DFT results

According to r2SCAN+D4, Sb3Te2 (space group C2/m) has a K$_{0}$ of 24 GPa.
At the DFT (r2SCAN) level, ZrTi$_{2}$Co (space group P4/mmm) shows a K$_{0}$ of 119 GPa.
At the r2SCAN+rVV10 level, Cu$_{2}$PSe$_{3}$ (space group P2$_{1}$/c) shows a K$_{0}$ of 33 GPa.
According to r2SCAN+rVV10, LaBiSe (space group P4/nmm) has a K$_{0}$ of 65 GPa.
According to r2SCAN+rVV10, SrWO4 (space group P21/c) has a K$_{0}$ of 70 GPa. In the lab, SrWO4 (scheelite, I41/a) shows a bulk modulus of 63 GPa (powder, ADXRD in diamond-anvil cell).
At the DFT (r2SCAN) level, MnPtSb$_{6}$ (space group C2/m) shows a K$_{0}$ of 49 GPa.
At the DFT (r2SCAN) level, Mg$_{5}$CdS$_{6}$ (space group C2/m) shows a K$_{0}$ of 80 GPa.
At the r2SCAN+rVV10 level, MgHg2Cd2Te5 (space group I-4m2) shows a K$_{0}$ of 42 GPa.